First-principles data

When a (001)-oriented surface of F4 Li1 Y1 (space group I4_1/a, no. 88) (13.3 Å thick film) is calculated with DFT-HSE06, the theoretical band gap is 9.02 eV. When bulk F4 Li1 Y1 (scheelite, I41/a) is measured, the band gap is 10.3 eV (single crystal).

When a (010)-oriented surface of Pb1 Sn2 Te3 (space group Immm, no. 71) (9.5 Å thick film) is calculated with DFT-HSE06, the theoretical band gap is 0.81 eV.

We ran HISS on a film with its surfaces parallel to the (010) planes of Al4 Ir1 Rh1 (~7 Å thick, indexed on the ordered crystal's axes) and found that its theoretical band gap is 0.00 eV.

When B2 Fe1 Ni3 (space group Fmm2, no. 42) is calculated with optB86b-vdW, the theoretical band gap is 0.00 eV.

We ran DFT-HSE06 on InGa2B2P5 (space group R3m) and found that its theoretical band gap is 0.77 eV.

We ran DFT-HSE06 on a (001)-oriented surface of Cu1 Hf1 Si4 Zr1 (space group Cmcm, no. 63) (5.5 Å thick film) and found that its theoretical band gap is 0.00 eV.

We ran DFT-HSE06 on a (010)-oriented surface of As1 F6 K1 (space group C2/m, no. 12) (11.5 Å thick film) and found that its theoretical band gap is 8.34 eV.

When As4 Be1 Ge2 Zn1 (space group I-42m, no. 121) is calculated with DFT-r2SCAN (remark: doubtful: the gap is so narrow that the bands may be crossed or inverted), the theoretical band gap is 0.09 eV.

When Sr2ZnGeN (space group P21/m) is calculated with DFT-HSE06, the theoretical band gap is 0.00 eV.

When a freestanding sheet of Br2 Cd1 F1 Tl1 (space group P2_1/m, no. 11) (1L nanosheet) is calculated with DFT-HSE06, the theoretical band gap is 4.40 eV.

When a (100)-oriented surface of Hf4 N5 Ti1 (space group I4/m, no. 87) (7.0 Å thick film) is calculated with MS1, the theoretical band gap is 0.00 eV.

We ran DFT-HSE06 on a (100)-oriented surface of Au1 Ca1 Cu1 Ge2 (space group I-4m2, no. 119) (8.5 Å thick film) and found that its theoretical band gap is 0.00 eV.

When CdI2-type CoBr2 is calculated with HSE12, the theoretical band gap is 4.22 eV. When CoBr2 (P-3m1) is measured, the band gap is 3.0 eV (film, 1 layer, scanning tunnelling spectroscopy).

When Ca4 Li1 Na3 Sn4 Tl4 (space group P-43m, no. 215) is calculated with DFT-HSE06, the theoretical band gap is 0.31 eV.

We ran DFT-HSE06 on a (101)-oriented surface of Mg1 Ti1 (space group P4/nmm, no. 129) (13.7 Å thick film) and found that its theoretical band gap is 0.00 eV.

We ran TM on a (100)-oriented surface of Co2 Ga2 Y1 (space group P4/nmm, no. 129) (8.1 Å thick film) and found that its theoretical band gap is 0.00 eV.

We ran DFT-PBEsol on Ba1 Ca2 Mg1 O8 Sn2 (space group P-3, no. 147) and found that its theoretical band gap is 2.56 eV.

When a (010)-oriented surface of C1 La1 Sc1 (space group Pmmn, no. 59) (18.3 Å thick film) is calculated with DFT-HSE06, the theoretical band gap is 0.00 eV.

When Cu1 Sc1 Sr1 Te3 (space group Cmcm, no. 63) is calculated with DFT-HSE06, the theoretical band gap is 1.01 eV.

When a film with its surfaces parallel to the (101) planes of Mn2 Ta3 W1 (approximately 12 Å thick, {310} in cubic notation, with cobalt replacing the outermost manganese) is calculated with DFT-r2SCAN, the theoretical band gap is 0.00 eV.

When the (100) surface of MgRh2Zn2 (space group P4/mbm) (10.3 Å film) is calculated with DFT-HSE06, the theoretical band gap is 0.00 eV.

We ran HSEsol on ullmannite-type IrSbSe (space group P2_13, no. 198) and found that its theoretical band gap is 1.90 eV.

When a (10-11)-oriented surface of Ag2 Au2 Mg3 (space group R-3m, no. 166) (11.7 Å thick film) is calculated with r2SCAN+SOC, the theoretical band gap is 0.00 eV.

We ran HISS on a freestanding sheet of Sb5 Sc1 Se6 Te3 (space group Cm, no. 8) (thickness of 2 layers) and found that its theoretical band gap is 0.61 eV.

We ran DFT-HSE06 on Co4 Mo1 Nb1 Ti6 (space group I4/mmm, no. 139) and found that its theoretical band gap is 0.00 eV.

When a (100)-oriented surface of Al2 Ba1 S4 (space group I422, no. 97) (15.3 Å thick film) is calculated with HSEsol+SOC, the theoretical band gap is 4.45 eV. In experiments on bulk Al2 Ba1 S4 (cubic, Pa-3), the band gap is 4.1 eV.

We ran TASK on O6 S2 Sr1 (space group R3, no. 146) and found that its theoretical band gap is 7.70 eV.

We ran HSE12s on a (010)-oriented surface of Ca1 Nb2 O6 (space group C2/m, no. 12) (3.8 Å thick film) and found that its theoretical band gap is 5.15 eV.

We ran PBEsol+D3 on Cd2 Hg1 O3 (space group Cc, no. 9) and found that its theoretical band gap is 0.55 eV.

When Cd1 Hg4 S3 Se2 (space group C2, no. 5) is calculated with DFT-HSE06, the theoretical band gap is 0.46 eV.

We ran DFT-r2SCAN on a (010)-oriented surface of Ni1 Se1 Si1 (space group Pca2_1, no. 29) (11.4 Å thick film) and found that its theoretical band gap is 0.32 eV.

We ran DFT-HSE06 on a (010)-oriented surface of Hg1 S2 Zn1 (space group Pmc2_1, no. 26) (20.7 Å thick film) and found that its theoretical band gap is 1.83 eV.